Within LDA, rhombohedral Rh₃Hf (No. 166) is found to have a calculated band gap Eg of 0.00 eV. In the lab, Rh3Hf (Cu3Au type, Pm-3m) shows a band gap of 0 eV (a metal, no gap).

Within r2SCAN+D3(BJ)-ATM, monoclinic ScGaInAsS₃ (No. 8) (remark: doubtful) is found to have a static relative permittivity of 10.6.

cubic GaInCa₆O₂ (No. 225) (under 2 GPa) was studied in PBEsol+D3(BJ), where its average DOS within approximately ±0.2 eV of the Fermi level equals 0.742 states/eV per atom.

trigonal BeMgSbH (No. 156) was studied in r2SCAN, where its lowest Γ-point phonon frequency excluding acoustic modes (imaginary reported as negative) equals 65.05 cm^-1.

PtNi4 (I4/m) was studied in r2SCAN, where its average DOS within approximately ±0.4 eV of the Fermi level equals 1.139 states/eV per atom, its DOS spin polarization near EF equals -71.68 % and its largest on-site spin moment equals 0.820 Bohr magnetons.

rhombohedral GaB₄P₅ (No. 160) was studied in HISS (remark: doubtful), where its calculated band gap Eg equals 0.47 eV.

Within SOGGA, Sr3PdAs4 (Immm) (-1.2% biaxial strain in the (001) plane) is found to have a cell volume per atom of 25.9 Å3/atom.

Within r2SCAN+rVV10, triclinic MnCaBrCl₅ (No. 1) is found to have a mean nearest-neighbour (NN) separation for bromine of 2.448 Å.

Within EAM (force field), tetragonal AuPt₅ (No. 123) (under 15 GPa) is found to have a cell volume per atom of 15.1 Å3/atom.

AlTa₂C MAX phase (No. 194) (-1.2% equibiaxial strain in (101̄0)) was studied in SCAN+rVV10, where its average DOS within approximately ±0.2 eV of the Fermi level equals 0.311 states/eV per atom, its strain energy equals 5.216 meV/atom and its average in-plane stress (tensile positive) equals -4.881 GPa.

Within LDA, rhombohedral GaTi₂B₆ (No. 166) (remark: doubtful: it includes the strain energy of another functional's geometry) is found to have an E_form of -0.53 eV per atom.

Within HISS, orthorhombic YSF (No. 62) is found to have a cell volume per atom of 20.5 Å3/atom. Measurements on YSF (P63/mmc) find a volume of 19.75 Å³/atom (diffraction).